With PBEsol, we obtain for FePd4Si2 (space group R-3m) a density of 9.123 g/cm³, a mean nearest-neighbour distance of 2.464 angstrom, a unit-cell edge length a of 4.119 angstrom, a c-axis lattice parameter of 19.98 angstrom and a first-shell ⟨d⟩ at the Pd site of 2.720 angstrom.
Calculations on ZnTiLa2As2O2 (space group P-4m2, #115) with r2SCAN yield a density of 6.174 g/cm³, a mean nearest-neighbour distance of 2.469 angstrom, a unit-cell edge length a of 4.084 angstrom, a c-axis lattice parameter of 9.238 angstrom and an average nearest-neighbor distance at the 4-coordinate As site of 2.562 angstrom.
With PBEsol, we obtain for V4PbSiN2 (space group P2/m) a density of 7.836 g/cm³, a mean nearest-neighbour distance of 2.170 angstrom, a unit-cell edge length a of 5.222 angstrom, a lattice parameter b of 2.976 angstrom, a c-axis lattice parameter of 6.693 angstrom and a ∠(a, c) of the conventional cell of 107.9 deg.
With PBEsol, we obtain for Mn2TaHf (space group Cmmm, #65) a density of 13.51 g/cm³ and a mean nearest-neighbour distance of 2.632 angstrom.
Calculations on CrMgRbCl6 (space group P312, #149) with HSE06 yield a density of 2.408 g/cm³, a mean nearest-neighbour distance of 2.481 angstrom, a unit-cell edge length a of 6.337 angstrom, a c-axis lattice parameter of 7.425 angstrom and an average nearest-neighbor distance at the 2-coordinate Cl site of 2.429 angstrom.
Calculations on TaCoGe (space group P4222) with r2SCAN yield a density of 10.86 g/cm³, a mean nearest-neighbour distance of 2.483 angstrom, a unit-cell edge length a of 5.749 angstrom and a c-axis lattice parameter of 5.783 angstrom.
With r2SCAN, we obtain for ordered Ge0.5Sn0.5Te (space group P4/mmm, #123) a density of 6.276 g/cm³, a mean nearest-neighbour distance of 3.091 angstrom, a unit-cell edge length a of 4.372 angstrom, a c-axis lattice parameter of 6.182 angstrom and an average nearest-neighbor distance at the 6-coordinate Ge site of 3.091 angstrom.
With r2SCAN, we obtain for Ge7S6Te (space group R-3m, #166) a density of 4.788 g/cm³, a mean nearest-neighbour distance of 2.725 angstrom, a unit-cell edge length a of 3.877 angstrom, a c-axis lattice parameter of 66.21 angstrom and an average nearest-neighbor distance at the 6-coordinate Ge site of 2.739 angstrom.
With PBEsol, we obtain for Cu4PtPd4Co4 (space group I4/m, #87) a density of 11.33 g/cm³, a mean nearest-neighbour distance of 2.487 angstrom, a unit-cell edge length a of 9.393 angstrom, a c-axis lattice parameter of 3.690 angstrom and an average nearest-neighbor distance at the 12-coordinate Cu site of 2.577 angstrom.
With PBEsol, we obtain for SnZrCa2O6 (space group Pmm2, #25) a density of 4.705 g/cm³, a mean nearest-neighbour distance of 2.070 angstrom, a unit-cell edge length a of 4.062 angstrom, a lattice parameter b of 5.682 angstrom, a c-axis lattice parameter of 5.904 angstrom and a first-shell ⟨d⟩ at the Ca site of 2.473 angstrom.
With r2SCAN+rVV10, we obtain for P4Se3 (space group R-3m, #166) a density of 4.162 g/cm³, a mean nearest-neighbour distance of 2.471 angstrom, a unit-cell edge length a of 3.532 angstrom and a first-shell ⟨d⟩ at the P site of 2.493 angstrom.
With r2SCAN, we obtain for Lu3AlTe6 (space group R-3) a density of 6.960 g/cm³, a mean nearest-neighbour distance of 2.888 angstrom, a unit-cell edge length a of 7.357 angstrom, a c-axis lattice parameter of 20.12 angstrom and a first-shell ⟨d⟩ at the Lu site of 3.074 angstrom.
Calculations on ordered PbGe0.5Si0.5P2 (space group I-4, #82) with r2SCAN yield a density of 5.706 g/cm³, a mean nearest-neighbour distance of 2.431 angstrom, a unit-cell edge length a of 6.733 angstrom, a c-axis lattice parameter of 8.204 angstrom and an average nearest-neighbor distance at the 4-coordinate Pb site of 2.966 angstrom.
With PBEsol, we obtain for Ni3PdPt3Fe7 (space group P4mm, #99) a density of 12.10 g/cm³, a mean nearest-neighbour distance of 2.543 angstrom, a unit-cell edge length a of 2.621 angstrom, a c-axis lattice parameter of 25.14 angstrom and an average nearest-neighbor distance at the 12-coordinate Pt site of 2.644 angstrom.
Calculations on ordered Cs0.75Rb0.25GaH (space group Pm, #6) with r2SCAN yield a density of 3.047 g/cm³, a unit-cell edge length a of 8.010 angstrom, a lattice parameter b of 4.639 angstrom, a ∠(a, c) of the conventional cell of 103.6 deg and a first-shell ⟨d⟩ at the Cs site of 3.478 angstrom.
With r2SCAN, we obtain for NbO2 (space group Pbca, #61) a density of 5.927 g/cm³, a mean nearest-neighbour distance of 1.966 angstrom, a unit-cell edge length a of 5.281 angstrom, a lattice parameter b of 9.287 angstrom, a c-axis lattice parameter of 5.708 angstrom and an average nearest-neighbor distance at the 6-coordinate Nb site of 2.059 angstrom. As measured, NbO2 (I41/a) has a density of 5.9 g/cm³ (single crystal, 293 K).
Calculations on Ba5Mg (space group Cmmm) with r2SCAN yield a density of 3.538 g/cm³, a mean nearest-neighbour distance of 4.013 angstrom, a unit-cell edge length a of 5.065 angstrom, a lattice parameter b of 20.02 angstrom, a c-axis lattice parameter of 6.583 angstrom and a shortest interatomic distance involving Mg of 3.890 angstrom.
Calculations on Hg3BeS2Se2 (space group R3m, #160) with r2SCAN yield a density of 7.001 g/cm³, a mean nearest-neighbour distance of 2.427 angstrom, a unit-cell edge length a of 4.065 angstrom, a c-axis lattice parameter of 41.41 angstrom and an average nearest-neighbor distance at the 4-coordinate Hg site of 2.597 angstrom.
With r2SCAN+rVV10, we obtain for ordered NiBr0.5Cl1.5 (space group P1, #1) (P1 site ordering, fraction of unlike pairs = 36%) a density of 4.003 g/cm³, a mean nearest-neighbour distance of 2.212 angstrom, a unit-cell edge length a of 6.672 angstrom, a lattice parameter b of 6.702 angstrom and a c-axis lattice parameter of 7.168 angstrom.
Calculations on Ta3SnSi (space group Cmmm) with PBEsol yield a density of 13.21 g/cm³, a mean nearest-neighbour distance of 2.617 angstrom, a unit-cell edge length a of 9.857 angstrom, a lattice parameter b of 9.992 angstrom, a c-axis lattice parameter of 3.522 angstrom and a first-shell ⟨d⟩ at the Ta site of 2.920 angstrom.
Calculations on GaAlSe2Te (space group R3m, #160) with r2SCAN+D3(BJ) yield a density of 5.108 g/cm³, a mean nearest-neighbour distance of 2.507 angstrom, a unit-cell edge length a of 3.843 angstrom, a c-axis lattice parameter of 29.15 angstrom and an average nearest-neighbor distance at the 6-coordinate Al site of 2.659 angstrom.
With PBEsol, we obtain for SnGe3S4 (space group R-3m) a density of 4.798 g/cm³, a mean nearest-neighbour distance of 2.701 angstrom, a unit-cell edge length a of 3.835 angstrom, a c-axis lattice parameter of 37.89 angstrom and an average nearest-neighbor distance at the 6-coordinate S site of 2.721 angstrom.
Calculations on RuCs2F6 (space group P-3m1, #164) with PBEsol yield a density of 4.816 g/cm³, a mean nearest-neighbour distance of 2.192 angstrom, a unit-cell edge length a of 6.168 angstrom and an average nearest-neighbor distance at the 6-coordinate Ru site of 1.928 angstrom. As measured, it has a = 6.23, c = 5 Å (hexagonal, X-ray powder diffraction).
Calculations on PbHgS2 (space group I-42d) with r2SCAN yield a density of 7.252 g/cm³, a mean nearest-neighbour distance of 2.650 angstrom, a unit-cell edge length a of 7.043 angstrom, a c-axis lattice parameter of 8.713 angstrom and an average nearest-neighbor distance at the 4-coordinate Hg site of 2.577 angstrom.
With r2SCAN, we obtain for SnAg2BeTe4 (space group C2, #5) a density of 5.847 g/cm³ and a mean nearest-neighbour distance of 2.584 angstrom.
Calculations on ordered Mg0.5Hg0.5S (space group P3m1, #156) with PBEsol yield a density of 5.000 g/cm³, a mean nearest-neighbour distance of 2.479 angstrom, a unit-cell edge length a of 4.098 angstrom, a c-axis lattice parameter of 6.598 angstrom and an average nearest-neighbor distance at the 4-coordinate Hg site of 2.537 angstrom.
With r2SCAN, we obtain for In3Cu3Pd4Ni2 (space group P3m1, #156) a density of 10.15 g/cm³, a mean nearest-neighbour distance of 2.584 angstrom, a unit-cell edge length a of 4.364 angstrom, a c-axis lattice parameter of 10.69 angstrom and a first-shell ⟨d⟩ at the In site of 2.745 angstrom.
Calculations on RhIrCr2Zr4 (space group P4/mmm, #123) with PBEsol yield a density of 9.430 g/cm³, a mean nearest-neighbour distance of 2.785 angstrom, a unit-cell edge length a of 3.227 angstrom, a c-axis lattice parameter of 12.92 angstrom and an average nearest-neighbor distance at the 14-coordinate Zr site of 2.981 angstrom.
With PBEsol, we obtain for WTa3Se6 (space group R3, #146) a density of 10.11 g/cm³, a mean nearest-neighbour distance of 2.548 angstrom, a unit-cell edge length a of 5.991 angstrom, a c-axis lattice parameter of 19.04 angstrom and an average nearest-neighbor distance at the 4-coordinate Se site of 2.569 angstrom.
Calculations on ordered Ga0.375Al0.625As (space group P1, #1) with r2SCAN yield a density of 4.289 g/cm³, a mean nearest-neighbour distance of 2.455 angstrom, a unit-cell edge length a of 6.949 angstrom, a lattice parameter b of 8.023 angstrom and a c-axis lattice parameter of 8.024 angstrom.
Calculations on ZnCa2Si (space group Fm-3m, #225) with PBEsol yield a density of 3.176 g/cm³, a mean nearest-neighbour distance of 3.089 angstrom, a unit-cell edge length a of 7.134 angstrom and an average nearest-neighbor distance at the 8-coordinate Si site of 3.089 angstrom.
Calculations on tetragonal InTlSe2 with r2SCAN yield a density of 6.863 g/cm³, a mean nearest-neighbour distance of 2.831 angstrom, a unit-cell edge length a of 8.178 angstrom, a c-axis lattice parameter of 6.905 angstrom and an average nearest-neighbor distance at the 2-coordinate Se site of 2.624 angstrom. In experiments on InTlSe2 (I4/mcm), the density is 7.18 g/cm³ (tetragonal, single crystal, 293 K) and a = 8.075, c = 6.847 Å (diffraction).